Simulation summary

BaCa<sub>3</sub>C<sub>4</sub>O<sub>12</sub> (R32) was studied in r2SCAN, where its powder d equals 1.06 pm/V, its largest d with pump and harmonic polarised alike equals 1.53 pm/V and its Miller ratio equals 0.251 pm/V.
Na<sub>3</sub>AsS<sub>3</sub> (sodium thioarsenite) (P2<sub>1</sub>3) was studied in r2SCAN, where its largest shear thickness coupling k2 equals 0.7 %, its largest clamped film e31f equals 0.10 C/m² and its largest harvesting figure equals 0.11 GPa.
Within r2SCAN+rVV10, alpha-mercuric sulfide is found to have a mean linear thermal expansion (100 K) of 16.6 ppm/K, a mean linear thermal expansion (200 K) of 17.5 ppm/K, a mean linear thermal expansion (300 K) of 17.5 ppm/K, a mean linear thermal expansion (400 K) of 17.5 ppm/K, a mean linear thermal expansion (500 K) of 17.5 ppm/K and a mean linear thermal expansion (700 K) of 17.5 ppm/K. In experiments on HgS (P3221), the linear thermal expansion coefficient is 18.8 10⁻⁶/K (along c, 293 to 473 K).
MgCa<sub>2</sub>P<sub>2</sub> (Cmc2<sub>1</sub>) was studied in r2SCAN, where its mean on site force constant (Ca) equals 77 N/m, its mean on site force constant (Mg) equals 108 N/m and its mean on site force constant (P) equals 108 N/m.
Holes in RhPrC<sub>2</sub> (Amm2) was studied in r2SCAN + SOC (remark: The undoped crystal's own electrons and holes change the coefficient by 10 μV/K or more up to 10²¹ per cm³ at 300 K, up to 10²¹ at 600 K and up to 10²¹ at 900 K, and the second set's often at heavier doping and lower temperature too. Those values, of which some even have their sign reversed, hang on the overlap, and on giving electrons and holes the same relaxation time. r2SCAN can close a real gap), where its Seebeck coefficient at 900 K (doping 1e+18 per cm³) equals -18 μV/K, its Seebeck coefficient at 900 K (doping 1e+19 per cm³) equals -18 μV/K, its Seebeck coefficient at 900 K (doping 1e+20 per cm³) equals -18 μV/K and its Seebeck coefficient at 900 K (doping 1e+21 per cm³) equals -10 μV/K.
Al<sub>2</sub>InN<sub>3</sub> (Cmc2<sub>1</sub>) was studied in r2SCAN, where its electron Frohlich coupling equals 0.630, its electron polaron binding equals 56 meV, its electron polaron mass equals 0.31 m_e, its hole Frohlich coupling equals 1.63, its hole polaron binding equals 148 meV and its hole polaron mass equals 2.5 m_e.
Within r2SCAN + SOC, free carriers (electrons) in LaSeF (lanthanum fluoride selenide) (P6<sub>3</sub>/mmc) is found to have a Seebeck coefficient at 900 K (doping 1e+18 per cm³) of -543 μV/K, a Seebeck coefficient at 900 K (doping 1e+19 per cm³) of -347 μV/K, a Seebeck coefficient at 900 K (doping 1e+20 per cm³) of -167 μV/K and a Seebeck coefficient at 900 K (doping 1e+21 per cm³) of -70 μV/K.
PbK (I4<sub>1</sub>/acd) was studied in r2SCAN, where its static dielectric constant equals 17.
Cr<sub>2</sub>PO<sub>4</sub>Br (P2<sub>1</sub>/c) was studied in HSE06, where its electronic permittivity equals 3.42, its refractive index equals 1.85, its birefringence equals 0.088, its reflectance below the gap equals 0.089 and its electronic polarisability equals 12.4 Å³ per formula unit.
Within r2SCAN + SOC, free carriers (electrons) in ordered In<sub>0.5</sub>Al<sub>0.5</sub>O (R-3m) (remark: The undoped crystal's own electrons and holes change the coefficient by 10 μV/K or more up to 10¹⁸ per cm³ at 300 K, up to 10¹⁹ at 600 K and up to 10²⁰ at 900 K, and the second set's often at heavier doping and lower temperature too. Those values, of which some even have their sign reversed, hang on the gap, and on giving electrons and holes the same relaxation time. r2SCAN usually makes a gap too narrow. HSE06 gives these bands a gap of 0.38 eV) is found to have a Seebeck coefficient at 900 K (doping 1e+18 per cm³) of 87 μV/K, a Seebeck coefficient at 900 K (doping 1e+19 per cm³) of 42 μV/K, a Seebeck coefficient at 900 K (doping 1e+20 per cm³) of -224 μV/K and a Seebeck coefficient at 900 K (doping 1e+21 per cm³) of -123 μV/K.
C2H3ClCuN (Pnma) was studied in r2SCAN and r2SCAN+rVV10 (remark: has imaginary modes), where its electronic permittivity equals 3.17, its refractive index equals 1.78, its birefringence equals 0.310, its reflectance below the gap equals 0.079, its electronic polarisability equals 9.66 Å³ per formula unit and its highest polar longitudinal frequency equals 3123 cm-1.
Electrons in TbIr3B2 (P6/mmm) was studied in r2SCAN + SOC (remark: The undoped crystal's own electrons and holes change the coefficient by 10 μV/K or more up to 10²¹ per cm³ at 300 K, up to 10²¹ at 600 K and up to 10²¹ at 900 K, and the second set's often at heavier doping and lower temperature too. Those values hang on the overlap, and on giving electrons and holes the same relaxation time. r2SCAN can close a real gap. In the DFT code and without spin-orbit coupling, HSE06 gives these bands no gap), where its highest power factor over relaxation time (300 K) equals 6.8 ×10¹⁰ W/(m K² s), its highest power factor over relaxation time (600 K) equals 17 ×10¹⁰ W/(m K² s) and its highest power factor over relaxation time (900 K) equals 29 ×10¹⁰ W/(m K² s).
GdNaSe<sub>2</sub> (R-3m) (at 600 K) was studied in r2SCAN+rVV10, where its cubic forces at classical thermal displacements percent of harmonic equals 29, its four phonon percent of heat carrying phonons scattering equals 19 and its tunnelling percent of conductivity equals 8.
TaAg<sub>3</sub>S<sub>4</sub> (P-43m) (at 300 K) was studied in r2SCAN+rVV10, where its frequency below which heat is carried (50%) equals 20 cm-1 and its frequency below which heat is carried (90%) equals 44 cm-1.
Within r2SCAN+rVV10, UB<sub>4</sub>H<sub>16</sub> (Cmcm) (remark: has imaginary modes; without LO-TO splitting) is found to have a highest zone-center phonon frequency of 2643 cm-1.
Se 3d5/2 in Bi<sub>2</sub>Se<sub>3</sub>O<sub>10</sub> (C2/c) was studied in HSE06, where its binding energy from the valence band top equals 55.83 eV.
Holes in HgP<sub>2</sub> (P6<sub>3</sub>/mmc) was studied in HSE06 + SOC, where its Seebeck coefficient at 900 K (doping 1e+18 per cm³) equals -82 μV/K, its Seebeck coefficient at 900 K (doping 1e+19 per cm³) equals 66 μV/K, its Seebeck coefficient at 900 K (doping 1e+20 per cm³) equals 200 μV/K and its Seebeck coefficient at 900 K (doping 1e+21 per cm³) equals 146 μV/K.
Within r2SCAN+U, Co<sub>2</sub>LiO<sub>4</sub> (P2/m) is found to have an isochoric specific heat at 298 K of 0.641 J/(g K).
Within r2SCAN, the Ga 2p core level of BaGaSn (P63/mmc) (reference: gallium, in space group 64) is found to have a binding energy from the Fermi level of 1116.31 eV, a binding energy shift of -0.09 eV, an initial state part of the shift of -0.05 eV and a screening part of the shift of -0.03 eV.
Within r2SCAN+rVV10, monoclinic lead sulfocyanate (C2/c, #15) is found to have an isochoric specific heat at 298 K of 0.406 J/(g K).
Within r2SCAN + SOC, holes in ordered InSe<sub>0.5</sub>S<sub>0.5</sub> (P3m1) (remark: The undoped crystal's own electrons and holes change the coefficient by 10 μV/K or more up to 10¹⁸ per cm³ at 900 K, and the second set's often at heavier doping and lower temperature too. Those values hang on the gap, and on giving electrons and holes the same relaxation time. r2SCAN usually makes a gap too narrow. HSE06 gives these bands a gap of 1.04 eV) is found to have a Seebeck coefficient at 300 K (doping 1e+18 per cm³) of 494 μV/K, a Seebeck coefficient at 300 K (doping 1e+19 per cm³) of 300 μV/K, a Seebeck coefficient at 300 K (doping 1e+20 per cm³) of 128 μV/K and a Seebeck coefficient at 300 K (doping 1e+21 per cm³) of 34 μV/K.
Within r2SCAN, GaInTeO<sub>6</sub> (P-31c) (at 300 K) is found to have a median free path (heat carriers) of 69 nm, a median speed (heat carriers) of 3.3 km/s and a median lifetime (heat carriers) of 19 ps.
GaNi<sub>2</sub>Se<sub>2</sub>S (Cc) (at 300 K) was studied in r2SCAN, where its lattice thermal conductivity equals 4.9 W/(m K), its isotopically pure lattice thermal conductivity equals 5.0 W/(m K), its lattice thermal conductivity in 100 nm grains equals 3.0 W/(m K), its lattice thermal diffusivity equals 2.5 mm²/s, its isochoric heat capacity equals 1.95 MJ/(m³ K) and its heat capacity weighted anharmonic linewidth percent of frequency equals 1.4.
Cd<sub>2</sub>HgMgS<sub>4</sub> (I-42m) was studied in r2SCAN + SOC, where its undoped carriers of each sign (900 K) equals 2e+15 per cm³.
NiBSe<sub>3</sub> (C2/m) (at 300 K) was studied in r2SCAN+rVV10, where its lattice thermal conductivity equals 33 W/(m K), its isotopically pure lattice thermal conductivity equals 36 W/(m K), its lattice thermal conductivity in 100 nm grains equals 12 W/(m K), its lattice thermal diffusivity equals 17 mm²/s, its isochoric heat capacity equals 1.95 MJ/(m³ K) and its heat capacity weighted anharmonic linewidth percent of frequency equals 0.48.
Within r2SCAN, Cu2CdSiTeS3 (Cm) (remark: signs depend on the cell's orientation) is found to have a piezoelectric strain coefficient (d31) of 0.3 pC/N, a piezoelectric strain coefficient (d32) of -3.3 pC/N, a piezoelectric strain coefficient (d33) of 3.5 pC/N and a piezoelectric strain coefficient (d35) of -1.8 pC/N.
Within r2SCAN, Ga<sub>2</sub>Pd<sub>2</sub>La (P4/nmm) is found to have a mean on site force constant (La) of 66 N/m, a mean on site force constant (Pd) of 97 N/m and a mean on site force constant (Ga) of 106 N/m.
Holes in ordered Hg<sub>0.5</sub>Zn<sub>0.5</sub>Se (P-4m2) was studied in HSE06 + SOC, where its Seebeck coefficient at 300 K (doping 1e+18 per cm³) equals 387 μV/K, its Seebeck coefficient at 300 K (doping 1e+19 per cm³) equals 222 μV/K, its Seebeck coefficient at 300 K (doping 1e+20 per cm³) equals 117 μV/K and its Seebeck coefficient at 300 K (doping 1e+21 per cm³) equals 39 μV/K.
Sr3Al2P4 (C2/c) was studied in HSE06, where its electronic permittivity equals 7.10, its refractive index equals 2.66, its birefringence equals 0.114, its reflectance below the gap equals 0.206 and its electronic polarisability equals 35.9 Å³ per formula unit.
BaZn3ScGaO7 (P63mc) was studied in HSE06, where its electronic permittivity equals 3.66, its refractive index equals 1.91, its birefringence equals 0.001, its reflectance below the gap equals 0.098 and its electronic polarisability equals 18.8 Å³ per formula unit.
Ba<sub>2</sub>In<sub>2</sub>O<sub>5</sub> (barium indate) (Ima2) (at 300 K) was studied in r2SCAN, where its lattice thermal conductivity (a) equals 2.7 W/(m K), its lattice thermal conductivity (b) equals 2.6 W/(m K) and its lattice thermal conductivity (c) equals 2.9 W/(m K).
Na2Co(HPO3)2 (P212121) was studied in r2SCAN+U, where its mean on site force constant (Na) equals 48 N/m, its mean on site force constant (Co) equals 170 N/m, its mean on site force constant (H) equals 156 N/m, its mean on site force constant (P) equals 983 N/m and its mean on site force constant (O) equals 331 N/m.